cotunnite-type lead bromide
functional: PBE+D3
formation energy per atom: -0.9 eV per atom
measured: formation enthalpy = -66.5 kcal/mol (298.15 K, 3rd law analysis, electromotive force)

monoclinic potassium chlorate (P2₁/m)
functional: r2SCAN+D3
formation energy per atom: -0.9 eV per atom
measured: formation enthalpy = -391 kJ/mol (298 K)

lithium nitrate (LiNO₃) (R-3c)
functional: GGA-PBE
formation energy per atom: -1.0 eV per atom
measured: formation enthalpy = -482.9 kJ/mol, or -1.001 eV/atom (298.15 K, National Bureau of Standards evaluation of thermochemical measurements)

lanthanum hexaboride (LaB₆) (Pm-3m)
functional: PBE+D3
formation energy per atom: -0.6 eV per atom
measured: formation enthalpy = -400.4 kJ/mol (298 K, solution calorimetry in Pt)

EuIr₂Si₂ (I4/mmm)
functional: r²SCAN
formation energy per atom: -1.1 eV per atom

CsLaP₄O₁₂ (P2₁)
functional: revTPSS
formation energy per atom: -2.5 eV per atom

MnP-type NiSi (Pnma)
functional: optB86b-vdW
formation energy per atom: -0.5 eV per atom
measured: formation enthalpy = -85.9 kJ/mol

ferberite (iron tungstate)
functional: BEEF-vdW, with its ensemble's spread
formation energy per atom: -1.8 eV per atom
measured: formation enthalpy = -274.1 kcal/mol (298 K)

alpha-bismuth tantalate
functional: rev-vdW-DF2
formation energy per atom: -2.4 eV per atom

dysprosium vanadate (DyVO₄) (I4₁/amd)
functional: PBE+U
formation energy per atom: -3.2 eV per atom

Heusler Ru2HfSn (Fm-3m)
functional: rev-vdW-DF2
formation energy per atom: -0.6 eV per atom

Co2B (I4/mcm)
functional: vdW-DF3-opt2
formation energy per atom: -0.2 eV per atom

HgTe (F-43m)
functional: SCAN
formation energy per atom: -0.2 eV per atom
measured: formation enthalpy = -7.6 kcal/mol (298 K)

MnIrSn (F-43m)
functional: GGA-PBE
formation energy per atom: -0.1 eV per atom

B1 calcium selenide
functional: PET-OMat (a learned potential that was trained on PBE), at its own relaxed structure and not DFT's
formation energy per atom: -2.0 eV per atom
measured: formation enthalpy = -383.1 kJ/mol (powder, 298.15 K, aqueous solution calorimetry)

A15 Cr3Ga (Pm-3n)
functional: GGA-PBEsol
formation energy per atom: -0.1 eV per atom
measured: formation enthalpy = -47.1 kJ/mol (give or take 0.019, by high-temperature direct synthesis calorimetry)

Heusler Pd₂HfAl (Fm-3m)
functional: B3LYP
formation energy per atom: -0.9 eV per atom

tetragonal sodium borohydride (P4₂/nmc)
functional: rVV10
formation energy per atom: -0.4 eV per atom
measured: NaBH4 (Fm-3m): formation enthalpy = -189 kJ/mol (298.15 K, quoted from the HSC 5.1 thermochemical database)

monoclinic WO2 (P21/c)
functional: r2SCAN+D3
formation energy per atom: -2.1 eV per atom
measured: formation enthalpy = -589.5 kJ/mol (298.15 K)

Fe₂BP₃O₁₂ (P6₃/m)
functional: r2SCAN+U
formation energy per atom: -2.3 eV per atom

orthorhombic Ruddlesden–Popper La4310 (Cmce)
functional: optB86b-vdW
formation energy per atom: -2.6 eV per atom

antifluorite sodium selenide
functional: r²SCAN
formation energy per atom: -1.3 eV per atom
measured: formation enthalpy = -337.7 kJ/mol, or -1.1667 eV/atom (298.15 K)

cubic calcium titanate (Pm-3m)
functional: r2SCANh
formation energy per atom: -3.4 eV per atom
measured: CaTiO3 (Pnma): formation enthalpy = -1660.6 kJ/mol (298 K)

Hg₃AsS₄Br (P6₃mc)
functional: optB88-vdW
formation energy per atom: -0.2 eV per atom

chalcopyrite silver indium telluride
functional: revPBE
formation energy per atom: -0.3 eV per atom
measured: formation enthalpy = -0.298 eV per atom (at 298 K, by electromotive force measurements)

stannite copper zinc germanium selenide
functional: GGA-PBE
formation energy per atom: -0.4 eV per atom

Ba₂Cu₃O₄Cl₂ (I4/mmm)
functional: vdW-DF-cx
formation energy per atom: -1.6 eV per atom

spinel-type potassium tetracyanocadmate
functional: GGA-PBE
formation energy per atom: -0.1 eV per atom

chalcopyrite magnesium silicon phosphide (I-42d)
functional: LAK
formation energy per atom: -0.5 eV per atom

fluorite terbium dioxide, valence configuration includes 4f
functional: PBE+U
formation energy per atom: -2.6 eV per atom
measured: formation enthalpy = -971.4 kJ/mol (powder, solution calorimetry on a series of terbium oxides)

Sr5Nb4O15 (P-3c1)
functional: PBE+D3
formation energy per atom: -3.0 eV per atom

α-AgGaO2 (R-3m)
functional: rVV10
formation energy per atom: -1.3 eV per atom